DFT results

As measured, ZnS (sphalerite, F-43m) has a band gap of 3.6 eV. Within LDA, 15R-zinc(II) sulfide (space group R3m) is found to have a theoretical bandgap energy of 1.99 eV.
SrZrCo4As4 (space group C2/m) (FM state) was studied in PBE, where its magnetic moment equals 0.28 μB/atom.
Measurements on PbTiO3 (P4mm) find an electronic permittivity of 6.25 and a refractive index of 2.668 (ceramic, at 633 nm). Within PBE, lead titanium oxide (space group R3m) is found to have a min. optical phonon freq. at Γ (imag. as negative) of 60.65 cm^-1, an average high-frequency dielectric constant of 7.185, a direction-averaged n(0) of 2.680 and an optical birefringence (extraordinary minus ordinary) of -0.206.
Within HSE06@PBE, ordered SnS1.5Se0.5 (space group P3m1) (under 1.5 GPa) is found to have a theoretical bandgap energy of 1.20 eV.
zinc metasilicate (space group Cm) was studied in PBE+D4, where its effective mass of electrons equals 0.31 m_e.
Na2Zn2CSe (space group P4mm) (-1.2% uniaxial strain parallel to [001]) was studied in PBEsol, where its theoretical bandgap energy equals 0.61 eV.
As measured, unstrained GaAs (F-43m) has a volume of 22.59 Å³/atom (diffraction). SC16 GaAs (space group Pa-3) (-3% biaxial strain in the (111) plane) was studied in MACE-MPA-0+D3(BJ) (machine-learned potential), where its atomic volume equals 20.4 Å³ per atom.
InAl2Bi3 (space group P3m1) was studied in LAK, where its atomic volume equals 36.6 Å³ per atom.
Within rev-vdW-DF2, SiMoN2Br4 (space group Amm2) is found to have an atomic volume of 31.0 Å³ per atom.
Within rVV10, Ge2SbGaS5 (space group P3m1) (remark: doubtful: the gap is so narrow that the bands may be inverted) is found to have a reciprocal of the direction-averaged inverse hole effective mass of 0.640 m_e.
Ta4MoS8 (space group P-3m1) was studied in PBE+D3(BJ), where its cell length a equals 3.280 Å, its c equals 24.01 Å, its D_calc equals 7.991 g/cm^3 and its average nearest-neighbour interatomic distance equals 2.463 Å.
Within r2SCAN+D3(BJ), ordered MoSe1.75Te0.25 (space group Cm) (-1% uniaxial strain parallel to [001]) is found to have an atomic volume of 21.0 Å³ per atom.
As measured, unstrained HfO2 (phase not stated) has a band gap of 5.68 eV. Within AM05, HfO2 (space group P42/nmc) (+1.5% shear strain between [100] and [001]) is found to have a theoretical bandgap energy of 4.65 eV.
In the lab, unstrained TaS2 (hexagonal, P63/mmc) shows a density of 6.86 g/cm³. In the lab, unstrained TaS2 (γ, C19 type, R-3m) shows a = 3.32 Å (X-ray diffraction). Within PBE+D3(BJ), tantalum(IV) sulfide (space group R-3m) ((0001) plane strained biaxially by -1.5%) is found to have a cell length a of 3.278 Å, a c of 35.40 Å, a D_calc of 7.412 g/cm^3, an average nearest-neighbour interatomic distance of 2.457 Å, a shortest bond length from Ta to its first coordination sphere of 2.456 Å and a longest Ta–X distance (X = first-shell neighbor) of 2.459 Å.
Within PBE, a sheet of SnGe5O3Se3 is found to have a reciprocal of the direction-averaged inverse hole effective mass of 0.730 m_e.
PbSiC2 (space group P63mc) was studied in PBEsol, where its cell length a equals 3.386 Å, its c equals 11.24 Å, its D_calc equals 7.715 g/cm^3 and its average nearest-neighbour interatomic distance equals 1.970 Å.
Experiment gives unstrained MoTe2 (P63/mmc) a band gap of 1.0 eV (indirect, bulk). 2H-molybdenum(IV) telluride (space group P6_3/mmc) ((0001) plane strained biaxially by +1%) was studied in HSE06@PBE, where its theoretical bandgap energy equals 1.04 eV.
Mo2Re2SSe7 (space group P3m1) was studied in r2SCAN+D3(BJ), where its cell length a equals 3.294 Å, its c equals 25.48 Å, its D_calc equals 7.968 g/cm^3 and its average nearest-neighbour interatomic distance equals 2.499 Å.
ordered CdS0.5Te0.5 (space group P3m1) was studied in LDA, where its min. optical phonon freq. at Γ (imag. as negative) equals 31.10 cm^-1.
MnAl3O6 (space group R3) was studied in PBEsol, where its DOS within ~0.2 eV of EF equals 0.438 states/eV per atom, its spin polarization near the Fermi level equals 100 % and its largest local spin magnetic moment μ_spin equals 3.583 Bohr magnetons.
Within r²SCAN, Al4O4TeSe (space group Cmmm) is found to have a ΔEf of -1.94 eV/atom.
ZnInGaTe4 (space group C2) (-1.5% biaxial strain in the (001) plane) was studied in HSE06@PBE, where its theoretical bandgap energy equals 1.57 eV.
Within SevenNet-l3i5 (machine-learned potential), Na2Mg2CS (space group P4mm) (-0.75% biaxial strain in the (001) plane) is found to have an atomic volume of 17.8 Å³ per atom.
CaPbTi2O6 (space group P4/mmm) (on the lattice of CaPbHf2O6) was studied in r²SCAN, where its theoretical bandgap energy equals 2.00 eV.
Within SevenNet-0 (machine-learned potential), ScTlS2 (space group P6_3/mmc) is found to have an atomic volume of 23.5 Å³ per atom.
Sc3Zn2CdGa3O12 (space group Cm) (-2% uniaxial strain along [010]) was studied in HSE06, where its theoretical minimum direct band gap equals 3.893 eV.
B4P2AsSb (space group Pmm2) was studied in r²SCAN, where its min. optical phonon freq. at Γ (imag. as negative) equals 141.9 cm^-1.
PdNiSi2 (space group Pmn21) was studied in PBEsol, where its cell length a equals 3.397 Å, its cell length b equals 5.362 Å, its c equals 5.821 Å, its D_calc equals 6.930 g/cm^3, its average nearest-neighbour interatomic distance equals 2.334 Å and its shortest bond length from Ni to its first coordination sphere equals 2.335 Å.
Within rev-vdW-DF2, Sn2Ge2Se3Te (space group Pm) (remark: doubtful) is found to have an effective mass of electrons of 0.28 m_e.
In the lab, Cs2NaYCl6 (Fm-3m) shows a highest zone-centre phonon of 285 cm⁻¹ (Raman spectroscopy). double perovskite dicesium sodium yttrium hexachloride was studied in PBEsol (remark: without LO-TO splitting), where its top zone-centre optical mode equals 286 cm^-1.
SbFeO3 (space group R3m) (+1.5% uniaxial strain parallel to [1-100]) was studied in PET-OMat-S (machine-learned potential), where its energy relative to the unstrained structure equals -0.629 meV per atom and its uniaxial stress (tension positive) equals -2.386 GPa.
Experiment gives unstrained YbMg2Sb2 (P-3m1) a volume of 28.24 Å³/atom (diffraction). YbMg2Sb2 (space group P-3m1) ((0001) plane strained biaxially by +1.5%) was studied in PBEsol, where its atomic volume equals 28.0 Å³ per atom.